Computed values

At the DFT-LDA level, a sheet of ZrTi2SnS8 in Pm (1 layer) shows a valence band maximum below the vacuum level of 6.2 eV.

According to PBE+D3(BJ), an atomically thin sheet of orthorhombic Se<sub>8</sub>TiZr<sub>3</sub> in Pmm2, orthorhombic (layer count 1) (remark: doubtful) has a valence band maximum below the vacuum level of 5.6 eV.

According to PBE+D3, the (111) surface of Li2O in Fm-3m (5.3 Å film) has a valence band maximum below the vacuum level of 4.1 eV.

At the DFT (PBE) level, an atomically thin sheet of O<sub>2</sub>PbSn (remark: doubtful) shows a valence band maximum below the vacuum level of 4.2 eV.

At the DFT (PBE) level, the (010) surface of monoclinic HfO2 in P21/c (10.3 Å film) (remark: doubtful: the cell's symmetry or starting geometry may have kept it from a lower structure) shows a valence band maximum below the vacuum level of 3.6 eV.

Measurements on In2O3 (Ia-3) find an ionisation energy of 8.15 eV. At the DFT (PBE) level, the (0001) surface of corundum-type In2O3 in R-3c (12.3 Å film) shows a valence band maximum below the vacuum level of 6.2 eV.

According to DFT-LDA, a sheet of Bi3SbTe6 in Cm (1 layer) has a valence band maximum below the vacuum level of 5.4 eV.

At the r2SCAN meta-GGA level, a (110) film of AlAs (about 12 Å thick, with Sb for the outermost As) shows a valence band maximum below the vacuum level of 4.9 eV.

According to DFT (PBE), monoclinic Al<sub>2</sub>GaInN<sub>4</sub>(010) in Cm, monoclinic (4.9 Å slab) has a valence band maximum below the vacuum level of 5.3 eV.

According to PBE+D3(BJ), monoclinic AlGaLi<sub>2</sub>O<sub>4</sub>(010) in C2/m, monoclinic (7.1 Å slab) has a valence band maximum below the vacuum level of 5.8 eV.

At the vdW-DF-cx level, an atomically thin sheet of trigonal HfSSe in P3m1, trigonal (N = 5 layers) (remark: doubtful) shows a valence band maximum below the vacuum level of 5.2 eV.

According to RPBE, trigonal C<sub>2</sub>SiTi(11-20) in P3m1, trigonal (9.7 Å slab) has a valence band maximum below the vacuum level of 4.1 eV.

According to HSE06@PBE, an atomically thin sheet of GeBiSbTe4 in R3m (2-layer stack) (remark: doubtful) has a valence band maximum below the vacuum level of 4.9 eV.

According to HSE06 hybrid DFT, wolframite-type manganese tungstate(001) (7.5 Å slab) has a valence band maximum below the vacuum level of 6.6 eV.

At the r2SCAN meta-GGA level, a phosphorus-for-oxygen substitution (PO) in a sheet of tin dioxide (SnO<sub>2</sub>) (with 4.17% phosphorus) (remark: doubtful) shows a valence band maximum below the vacuum level of 7.5 eV.

At the HSE06@PBE level, orthorhombic Al<sub>2</sub>GaP<sub>3</sub>(100) in Imm2, orthorhombic (7.7 Å slab) shows a valence band maximum below the vacuum level of 6.1 eV.

Experiment gives SrTiO3 (cubic perovskite, Pm-3m) an ionisation energy of 7.5 eV ((001) face, photoelectron spectroscopy). According to DFT (PBE), the (100) surface of tetragonal SrTiO3 in I4/mcm (5.5 Å film) has a valence band maximum below the vacuum level of 5.5 eV.

According to SCAN, the (110) surface of PbSn4Te5 in I4/mmm (6.4 Å film) has a valence band maximum below the vacuum level of 4.1 eV.

According to DFT (PBE), an atomically thin sheet of MoSe<sub>3</sub>TeW (remark: doubtful) has a valence band maximum below the vacuum level of 4.9 eV.

According to PBE+D3(BJ), trigonal Cd<sub>2</sub>SSe(11-20) in P3m1, trigonal (4.3 Å slab) has a valence band maximum below the vacuum level of 6.0 eV.

According to r²SCAN+rVV10, an atomically thin sheet of 2H-lead(II) iodide (N = 2 layers) has a valence band maximum below the vacuum level of 6.6 eV.

According to HSE06@PBE, trigonal CdMgSTe(11-20) in P3m1, trigonal (8.6 Å slab) has a valence band maximum below the vacuum level of 6.3 eV.

According to HSE06+D3(BJ), rhombohedral As<sub>4</sub>Ga<sub>3</sub>In<sub>2</sub>P(11-20) in R3m, rhombohedral (8.2 Å slab) has a valence band maximum below the vacuum level of 5.4 eV.

According to DFT (PBE), orthorhombic CdHgS<sub>2</sub>(100) in Pmn2<sub>1</sub>, orthorhombic (6.3 Å slab) has a valence band maximum below the vacuum level of 5.9 eV.

At the optB86b-vdW level, an atomically thin sheet of monoclinic MoO<sub>6</sub>W in Pm, monoclinic (layer count 1) (remark: doubtful) shows a valence band maximum below the vacuum level of 8.9 eV.

At the r²SCAN+rVV10 level, an atomically thin sheet of trigonal Ga<sub>2</sub>SeTe in P3m1, trigonal (N = 3 layers) (remark: doubtful) shows a valence band maximum below the vacuum level of 5.7 eV.

At the DFT (PBEsol) level, trigonal Ge<sub>3</sub>Sn(11-20) in P3m1, trigonal (8.3 Å film with H-terminated surfaces) shows a valence band maximum below the vacuum level of 4.6 eV.

Experimentally, SnSe (orthorhombic (GeS-type, Pnma)) has an ionisation energy of 4.92 eV ((100) face, XPS secondary cut-off). According to HSE06@PBE, an atomically thin sheet of alpha-tin monoselenide (N = 2 layers) has a valence band maximum below the vacuum level of 4.6 eV.

At the HSE06@PBE level, B1 lithium chloride(110) (3.6 Å slab) shows a valence band maximum below the vacuum level of 8.1 eV.

At the DFT (PBE) level, a (010)-cut slab of BaS<sub>2</sub>Sn (~12 Å thick, outermost Ba replaced by Ca) shows a valence band maximum below the vacuum level of 4.5 eV.

At the DFT (PBEsol) level, a (11-20)-cut slab of CSSiZn (around 8 Å in thickness, indices relative to the ordered structure's axes, outermost S exchanged for Se) shows a valence band maximum below the vacuum level of 4.8 eV.

At the DFT (PBEsol) level, GaInO<sub>3</sub> II(10-10) (11.5 Å slab) shows a valence band maximum below the vacuum level of 6.0 eV.